Computed values

PBEsol run on Fe2In3 (P-3m1), +2% biaxial strain in the (0001) plane, other dimensions held finished: magnetic moment per atom = 0.89 μB/atom
PET-OMAD-S (machine-learned potential) run on BiTe (P4/mmm) finished: volume = 32.4 A^3/atom [experimental value: BiTe (P-3m1): volume 33.94 Å³/atom (diffraction)]
r²SCAN run on Ag5Al6 (Immm, No. 71), lattice parameters set to Ir5Al6 values finished: electronic DOS in a window of about ±0.4 eV centered on the Fermi energy = 0.208 states/eV per atom
r²SCAN run on Co2Pd2Pt3 (Imm2, No. 44) finished: magnetic moment per atom = 0.85 μB/atom
DD-r2SCANH run on C14H4S12 (P21) finished: theoretical E_gap = 3.03 eV
PBEsol run on Hf4NiAs (P4/mcc, No. 124) finished: E_form = -0.58 eV/atom
LDA run on In2ZrCl6 (R-3, No. 148), lattice parameters set to In2ZrBr6 values finished: harmonic mean of the directional hole effective masses = 1.028 m_0
PBE+U run on SrAgCoF6 (Cc, No. 9) finished: E_form = -2.67 eV/atom
r2SCAN+rVV10 run on double perovskite Ba2MgMoO6 finished: volume = 13.1 A^3/atom
r²SCAN run on Al5As2Sb3 (R-3m, No. 166), +1% [0001] uniaxial strain finished: volume = 21.4 A^3/atom
PBEsol run on InS (Pnnm, No. 58), +1.5% [001] uniaxial strain (remark: doubtful: it relaxed to a cell whose proportions differ from the given one's by over 8%) finished: volume = 23.0 A^3/atom [experimental value: unstrained InS (Pnnm): volume 23.29 Å³/atom (diffraction)]
PBEsol run on cubic Y2O3 (Ia-3) finished: theoretical E_gap = 4.11 eV [experimental value: band gap 5.6 eV (approximate)]